Calculated properties

Compound & Symmetry & System & Method & Incompressibility [GPa] & measured \\
\hline
BaAlSn & P-6m2 & - & PET-MAD-S 1.6 (machine-learned potential) & 41 & - \\
Cu₃Au₃Sn₂ & P-6m2 & - & MACE-MPA-0 (machine-learned potential) & 89 & - \\
ScN (scandium(III) nitride) & P6₃/mmc & starting from the P63/mmc structure & MACE-MPA-0 (machine-learned potential) & 181 & ScN (Fm-3m): bulk modulus = 221 GPa (powder, synchrotron XRD in a diamond anvil cell to 53.9 GPa) \\
LuYO₃ & P3m1 & - & SevenNet-0 (machine-learned potential) & 152 & - \\
Sn3SiO8 & Immm & - & DFT (PBEsol) & 205 & - \\
Ge₅Si₇ & P3m1 & - & r2SCAN meta-GGA & 86 & - \\
ScBi₂AlO₆ & R-3 & - & DFT (PBEsol) & 127 & - \\
Al₆NP₅ & C222 & - & GFN1-xTB (tight binding) & 72 & - \\
WNi & P4/mmm & - & DFT (PBEsol) & 285 & - \\
W₂O₃S₃ & Cmmm & - & CHGNet 0.3.0 (machine-learned potential) & 103 & - \\
Li₂AuGa & F-43m & - & DFT (PBEsol) & 70 & - \\
ZnTe & F-43m & - & revPBE+D3(BJ) & 52 & bulk modulus = 51 GPa \\
TaW₂N₃ & Cm & - & MACE-MPA-0 (machine-learned potential) & 405 & - \\
bcc molybdenum & - & - & AM05 & 283 & bulk modulus = 272 GPa (body-centred cubic, XRD in diamond-anvil cell) \\
2H-indium monoarsenide & - & - & DFT (PBE) & 49 & InAs (cubic, F-43m): bulk modulus = 58 GPa \\
Sc2O2Se & I4/mmm & - & SevenNet-0 (machine-learned potential) & 94 & - \\
TaMo₇ & C2/m & - & EAM (force field) & 258 & - \\
ordered SnSe₀.₇₅S₁.₂₅ & Cm & - & PET-OMAD-S+D3(BJ) (machine-learned potential) & 43 & - \\
layered hexagonal AlN & P63/mmc & at 10 GPa & LAK & 265 & AlN (wurtzite, P63mc) at ambient pressure: bulk modulus = 208 GPa \\
ordered IrPtGe₀.₅Si₁.₅ & Pm & - & PET-OMAD-S (machine-learned potential) & 196 & - \\
Li₃Ag & I4/mmm & - & DFT (PBEsol) & 29 & - \\
SnBi₂Se₄ & Cmme & - & GFN1-xTB (tight binding) & 80 & - \\
Sc₂GaBi₃ & P-6m2 & - & PET-OMat-S (machine-learned potential) & 45 & - \\
cuprite-type disilver oxide & - & - & DFT (PBE) & 69 & - \\